Calculated properties

compound  symmetry  case  functional  remark  result  lab value
LaNi2SnSi  I4mm  (100) surface, 8.5 Å film  r2SCAN  -  calculated bandgap 0.00 eV  -
GeSb2SeTe3  R3m  -  HSE06  -  calculated bandgap 0.61 eV  -
MgZnSiO4  Imma  O_{i}⁰, 28-atom cell, from the pure elements  MACE-MPA-0+D3(BJ) (machine-learned potential)  -  formation energy 1.52 eV  -
Bi5SbTe9  Cm  2D sheet, 1 layer  r2SCAN+D4  -  calculated bandgap 1.13 eV  -
LiNH2O3  P2_1/c  -  optB88-vdW  -  cell volume per atom 10.1 Å^3/atom  volume 10.53 Å³/atom (diffraction)
ordered Sn0.125Ge0.875  P3m1  V_{Ge}⁰ (site 5 of 7), 32-atom cell, Sn-rich  PBEsol  doubtful  formation energy 2.15 eV  -
Ga2AlSbAs2 (010) surface  Imm2  18.8 Å film  HSE06@PBE  -  calculated bandgap 1.11 eV  -
ordered Si0.5Ge0.5  Iba2  -  SevenNet-l3i5 (machine-learned potential)  -  formation energy from the elements 0.16 eV/atom  -
chalcopyrite CuBS2  -  Be_{B}, 1 in 8  r2SCAN  -  cell parameter a 5.008 angstrom; c-axis length 9.121 angstrom; ⟨d⟩ from the doped site to its 4 NNs 2.077 angstrom; relative change in mean atomic volume 1.740 %  -
β-cobalt (111) surface  -  8.0 Å film  PBE  -  net magnetic moment μ 1.65 μB/atom  -
ordered GeS0.5Se0.5  -  V_{Se}⁰ in a sheet, 32-atom cell  HSE06  -  electron affinity χ 3.46 eV  -
YLuO3  C2/m  -  r2SCAN+D3(BJ)-ATM  doubtful: it includes the strain energy of another functional's geometry  formation energy from the elements -3.85 eV/atom  -
ordered InSb0.5P0.5  P-4m2  -  revPBE+D3(BJ)  doubtful  arithmetic mean of the Voigt and Reuss shear moduli 20.26 GPa; isotropic Young's modulus in the Voigt–Reuss–Hill (VRH) scheme 53.96 GPa; VRH Poisson's ratio 0.332; aggregate compressional wave velocity VP 3.903 km/s; S-wave velocity of the polycrystalline material 1.958 km/s; Debye temperature from elastic constants 210.3 K  -
Ge3N4  P31c  neutral N interstitial, 28-atom cell  PBE0@PBE  -  calculated largest eigenvalue gap in the neighborhood of the Fermi level 2.851 eV; calculated electronic gap between occupied and empty levels 2.851 eV; net spin magnetization integrated over the cell 1 μB; largest local magnetic moment (spin contribution) 0.176 μB  -
ordered Cd0.2Zn0.8Se (11-20) surface  R3m  4.1 Å film  PBE  -  electron affinity χ 3.60 eV  -
HfZrTiN3  P3m1  neutral N vacancy (next to 3 Ti and 3 Zr), 24-atom cell  vdW-DF-C09  -  DOS near EF (about ±0.4 eV) 0.384 states/eV per atom  -
cerussite (lead carbonate)  -  (010) slab, 10.3 Å film  WC  -  IP 6.52 eV  -
Ga2AlAsSb2  C2  Te_{Sb} (next to 4 Ga), 1 in 10  r2SCAN  -  cell parameter a 6.031 angstrom; lattice constant b 17.91 angstrom; c-axis length 4.238 angstrom; ⟨d⟩ from the doped site to its 4 NNs 2.736 angstrom; relative change in mean atomic volume 1.001 %  -
VFeSb  F-43m  -  SevenNet-0 (machine-learned potential)  -  arithmetic mean of the Voigt and Reuss shear moduli 16.52 GPa; isotropic Young's modulus in the Voigt–Reuss–Hill (VRH) scheme 47.39 GPa; C11 171.1 GPa; C12 94.56 GPa; C44 8.65 GPa; VRH Poisson's ratio 0.434  -
La2TiMoN4  P-6m2  neutral Ti-on-Mo antisite, 32-atom cell, from the pure elements  SevenNet-0 (machine-learned potential)  -  formation energy -2.18 eV  -
ordered AgBr0.5Cl0.5  P4/mmm  -  PBE  -  ε(0) 20.4  -
HfIr3CoRh2As4  Pm  -  PBE  -  formation energy from the elements -0.32 eV/atom  -
osmium cobalt antimonide (OsCoSb4)  P2/m  (110) slab, 5.6 Å film  PBE  doubtful: it includes the strain energy of another functional's geometry  E_surf 0.60 J m⁻²  -
Pb2SiGeSn2  P3m1  -  PET-OMat-S (machine-learned potential)  -  K0 37 GPa  -